Computed values

Task: estimate the DFT-HSE06 result for Hg5Cu (P4/mmm, No. 123) (remark: without LO-TO splitting).
Answer: top zone-centre optical mode 118 1/cm

Task: estimate the PET-OMAD-S (machine-learned potential) result for Ga3AlP2As2 (Pmm2) (at 1 GPa).
Answer: volume 21 Å3/atom

Q: What does DFT-r2SCAN give for B2PSb (R3m, No. 160) (uniaxial [0001] strain of +0.5%)?
A: The volume is 15 Å3/atom.

Q: What does DFT-r2SCAN give for SrCdZn2Sn (Imm2, No. 44)?
A: The bulk resistivity at room temperature is 23 μΩ-cm.

Q: What does DFT-r2SCAN give for TiGe2O6 (P-31m, No. 162)?
A: The D_calc is 5.571 g/cm3, the average nearest-neighbour interatomic distance is 1.898 Å, the lattice constant a is 4.803 Å, the cell length c is 4.313 Å and the average of the 6 shortest interatomic distances from the Ge site is 1.887 Å.

Q: What does DFT-PBEsol give for Lu2Sc3In2N7 (R3m, No. 160)?
A: The incompressibility is 195 GPa.

Q: What does DFT (LDA) give for Cs2Al2As2S (C2/m, No. 12) (at 8 gigapascals)?
A: The volume is 23 Å3/atom.

Task: estimate the DFT-PBEsol result for Ca3Zn (P-6m2, No. 187).
Answer: lowest optical-branch frequency at the BZ center (negative for an imaginary mode) 55.87 1/cm

Task: estimate the DFT (LDA) result for alpha-iron disilicide.
Answer: volume 12 Å3/atom
In experiments on it, the volume is 12.47 Å³/atom (diffraction).

Task: estimate the DFT-PBEsol result for Mg3Sn3S4Se2 (P3m1, No. 156).
Answer: D_calc 4.621 g/cm3, average nearest-neighbour interatomic distance 2.742 Å, lattice constant a 3.876 Å, cell length c 19.76 Å and average of the 6 shortest interatomic distances from the Mg site 2.671 Å

Task: estimate the DFT-PBEsol result for LiCuGa2SeS3 (P1).
Answer: orientationally averaged electronic relative permittivity εr,∞ 7.145 and static refractive index n(0) averaged over directions 2.673

Q: What does DFT-PBEsol give for V2Pd3 (I4/mmm, No. 139)?
A: The volume is 14 Å3/atom.

Task: estimate the DFT-r2SCAN result for CaCdSi (F-43m, No. 216).
Answer: lowest optical-branch frequency at the BZ center (negative for an imaginary mode) 144.1 1/cm, mean κ_lat (T = 300 K) 4.036 W/(m·K) and average lattice thermal conductivity of the isotopically pure crystal at 300 K 4.105 W/(m·K)

Q: What does evGW0@r2SCAN give for Ba3BPO3 (P63/mmc)?
A: The calculated bandgap is 3.0 eV.

Task: estimate the DFT-r2SCAN result for ZnSiAs2 (R3m) (at 4.5 GPa).
Answer: volume 21 Å3/atom

Task: estimate the DFT-PBEsol result for Ga2SSe2 (I41md, No. 109).
Answer: elastic stiffness constant C33 44.98 GPa, elastic stiffness constant C44 17.74 GPa, isotropic Poisson ratio (VRH) 0.319, polycrystalline longitudinal elastic wave velocity vl 3.234 km s⁻¹, shear sound speed (polycrystalline) 1.667 km s⁻¹ and Debye characteristic temperature from elastic data 184.9 K

Q: What does PET-OMat-S (machine-learned potential) give for Ti3CuRh2 (P4/mmm, No. 123)?
A: The volume is 15 Å3/atom.

Q: What does DFT-HSE06 give for LuMnNiGe2 (I-4m2, No. 119)?
A: The density of states N(E) averaged over approximately EF ± 0.4 eV is 0.230 states/eV per atom, the degree of spin polarisation around EF is -2.70 % and the maximum atom-resolved spin moment is 4.021 μB.

Q: What does HISS give for Ba3Y (Cmmm)?
A: The calculated bandgap is 0.0 eV.

Q: What does optB88-vdW give for L10 VPt (+2% axial strain along [001] at fixed cross-section)?
A: The lowest optical-branch frequency at the BZ center (negative for an imaginary mode) is 150.5 1/cm.

Q: What does DFT-r2SCAN give for Ta6AgSn (Pm-3, No. 200)?
A: The calculated bandgap is 0.0 eV.

Q: What does DFT-HSE06 give for Ni2ZnSb (Fm-3m, No. 225)?
A: The incompressibility is 135 GPa.

Task: estimate the SevenNet-0 (machine-learned potential) result for Ba3SnTi2O9 (P-3m1, No. 164) (remark: without LO-TO splitting).
Answer: top zone-centre optical mode 715 1/cm

Q: What does PET-OMAD-S (machine-learned potential) give for Cu2HgBr3I (P1, No. 1)?
A: The incompressibility is 18 GPa.